DFT results

r²SCAN run on Cs4Ag4Te3Cl2 (P3m1) finished: calculated Eg = 0.77 eV
r2SCAN+U run on rhombohedral NaTlFe2O6 (R3, No. 146) finished: calculated Eg = 0.00 eV
HSE06 run on cubic BiRhTe (P213, No. 198) finished: calculated Eg = 0.38 eV
GW (G0W0@r2SCAN) run on wurtzite GaAs (P63mc, No. 186) finished: calculated Eg = 1.46 eV [lab value: GaAs (F-43m): band gap = 1.42 eV (300 K, bulk)]
r2SCAN+rVV10 run on tetragonal RbSiF5 (I4/mmm, No. 139) finished: calculated Eg = 7.63 eV
r2SCAN+rVV10 run on trigonal VF2 (P312, No. 149) finished: calculated Eg = 2.27 eV
PBE run on tetragonal MgCuGe (P4/nmm, No. 129) finished: calculated Eg = 0.00 eV
PBE run on rhombohedral CoFeO3 (R-3, No. 148) finished: calculated Eg = 0.36 eV
r2SCAN+rVV10 run on tetragonal LiFeTe2 (I-42d, No. 122) finished: calculated Eg = 0.77 eV
r2SCAN+U run on monoclinic Mn5CrO8 (C2/m, No. 12) finished: calculated Eg = 1.13 eV
r²SCAN run on orthorhombic SrSnO3 (Pnma, No. 62) finished: calculated Eg = 2.62 eV [lab value: optical gap = 3.88 eV (orthorhombic, powder, UV-Vis reflectance)]
GW (G0W0@r2SCAN) run on monoclinic LaHo3S6 (P21/m, No. 11) (remark: 4f levels left out) finished: calculated Eg = 2.33 eV
r²SCAN run on Ta2BC (Pmmn) finished: calculated Eg = 0.00 eV
r2SCAN+D4 run on GeSbH4Cl3 (P1) finished: calculated Eg = 3.17 eV
HSE06 run on Li2SrP4O12 (C2) finished: calculated Eg = 7.36 eV
HSE06 with spin-orbit coupling run on tetragonal K2PdCl4 (P4/mmm, No. 123) finished: calculated Eg = 3.20 eV [lab value: optical gap = 1.83 eV (single crystal, 8 K, optical absorption)]
r2SCAN+rVV10 run on monoclinic Tl2Hg2CdSe4 (C2/m, No. 12) finished: calculated Eg = 0.19 eV
r²SCAN run on orthorhombic Rb2YbF4 (Cmce, No. 64) finished: calculated Eg = 0.00 eV
HSE06 run on Rb2KLuF6 (Fm-3m) finished: calculated Eg = 7.98 eV
r2SCANh run on tetragonal CuZn2GaTe4 (I-42m, No. 121) finished: calculated Eg = 1.74 eV
HSE06 run on AgCl (P3m1) finished: calculated Eg = 0.92 eV [lab value: AgCl (Fm-3m): band gap = 3.33 eV]
HSE06 run on orthorhombic NaGaSn2 (C2221, No. 20) finished: calculated Eg = 0.54 eV
HSE06 run on KTaS3 (Cmc21) finished: calculated Eg = 0.97 eV
HSE06 run on cubic Li3Al3Sb2As2 (F-43m, No. 216) finished: calculated Eg = 0.59 eV
HSE06 run on monoclinic Cs2Ag2ZnP2 (C2/m, No. 12) finished: calculated Eg = 2.51 eV
r²SCAN run on rhombohedral Cs7I6 (R-3, No. 148) finished: calculated Eg = 0.21 eV
r²SCAN run on rhombohedral TiNi3 (R-3m, No. 166) finished: calculated Eg = 0.00 eV
r²SCAN run on ReRu (Pmma) finished: calculated Eg = 0.00 eV
HSE06 run on cubic Fr2GeH6 (Fm-3m, No. 225) finished: calculated Eg = 2.31 eV
HSE06 run on rhombohedral K4BeN2 (R-3m, No. 166) finished: calculated Eg = 1.31 eV
r²SCAN run on hexagonal Ru4B5P (P-6m2, No. 187) finished: calculated Eg = 0.00 eV
HSE06 run on PBr3 (Pnma) finished: calculated Eg = 4.06 eV